formula & symmetry & system & method & remark & atomic volume [Å^3/atom] & lab value \\
\hline
Lu2Si2O7 & C2/m & - & PET-OMat-S (machine-learned potential) & - & 12.7 & volume 12.51 Å³/atom (293 K, diffraction) \\
orthorhombic AgAsSnS4 & Imma, no. 74 & - & DFT (r2SCAN) & - & 22.2 & - \\
hexagonal MgKSb & P63/mmc, no. 194 & - & PET-OMat-S (machine-learned potential) & - & 35.8 & MgKSb (P4/nmm): volume 31.65 Å³/atom (diffraction) \\
orthorhombic CsPS3 & Immm, no. 71 & - & DFT (r2SCAN) & - & 31.6 & - \\
trigonal ordered CdS0.125Se0.875 & P3m1, no. 156 & - & PET-OMAD-S (machine-learned potential) & - & 27.7 & - \\
hexagonal PtS2 (platinum disulphide) & P63mc, no. 186 & +0.8% biaxial strain in the (0001) plane & DFT (LDA) & - & 18.3 & unstrained PtS2 (P-3m1): volume 18.26 Å³/atom (diffraction) \\
monoclinic PuCs2BrCl5 & Cm, no. 8 & - & PET-OMat-S (machine-learned potential) & - & 36.3 & - \\
Sn7Pb & P-43m & - & DFT-PBEsol & - & 35.7 & - \\
orthorhombic ZnAu2CaSr & Imm2, no. 44 & +1% uniaxial strain along [001] & DFT-PBEsol & - & 23.9 & - \\
hexagonal Ti2ScB6 & P6/mmm, no. 191 & - & r²SCAN-L & - & 9.0 & - \\
rhombohedral MgGeO3 (magnesium metagermanate) & R32, no. 155 & - & MS0 & - & 9.6 & MgGeO3 (C2/c): volume 10.88 Å³/atom (293 K, diffraction) \\
tetragonal Cu2NiIr & P4mm, no. 99 & - & DFT (LDA) & - & 11.6 & - \\
Sc2InGaO6 & P-3m1 & - & DFT-PBEsol & - & 12.1 & - \\
Ag5Sn & P-62m & -2% biaxial strain in the (0001) plane & DFT-PBEsol & - & 17.2 & - \\
Cr2GaC & C2/m & - & hybrid DFT (HSE06) & doubtful & 12.6 & - \\
tetragonal GeSi2 & I-4m2, no. 119 & - & DFT (r2SCAN) & - & 20.9 & - \\
cubic Cu2ScLa & Fm-3m, no. 225 & - & DFT (LDA) & - & 19.7 & - \\
monoclinic Au2Y2SO3 & Pm, no. 6 & - & SevenNet-0 (machine-learned potential) & doubtful: it relaxed to a cell whose proportions differ from the given one's by over 8% & 19.2 & - \\
ZrRu4Zn2Ge & P4/mmm & - & optB88-vdW & - & 14.8 & - \\
Hf4V3MoGa4 & I-42m & - & PET-OMat-S (machine-learned potential) & - & 17.1 & - \\
Y3OsZn2 & P4/mmm & - & hybrid DFT (HSE06) & - & 22.0 & - \\
Cu2GeSTeSe & P21 & - & PBE0-1/3+SOC & - & 22.2 & - \\
trigonal CuPdP2 & P-3m1, no. 164 & - & PET-OMat-S (machine-learned potential) & - & 15.0 & - \\
cubic AuSc2Ga & Fm-3m, no. 225 & - & DFT-PBEsol & - & 18.8 & - \\
alpha-MoB2 & P6/mmm & - & DFT-PBEsol & - & 8.6 & volume 8.36 Å³/atom (diffraction) \\
orthorhombic Mo4WTa & Cmmm, no. 65 & -3% biaxial strain in the (010) plane & rev-vdW-DF2 & - & 15.4 & - \\
orthorhombic MnPt (platinum manganese) & Pmma, no. 51 & - & MACE-MPA-0 (machine-learned potential) & not the ground state & 15.1 & MnPt (P4/mmm): volume 14.66 Å³/atom (diffraction) \\
tetragonal Pd2PtZr & P4/mmm, no. 123 & - & HSEsol+SOC & - & 15.5 & - \\
wurtzite zinc monosulfide & P63mc, no. 186 & -0.8% uniaxial strain along [11-20] & DFT (r2SCAN) & - & 19.5 & unstrained ZnS (P63mc): volume 19.81 Å³/atom (diffraction) \\
ScTi2PdN & I4/mcm & - & MS0 & - & 14.6 & - \\
cubic MgPt7 & Fm-3m, no. 225 & - & HISS & - & 15.0 & - \\
hexagonal BiCa & P63/mmc, no. 194 & +1.6% biaxial strain in the (0001) plane & PET-OMat-S (machine-learned potential) & - & 36.7 & - \\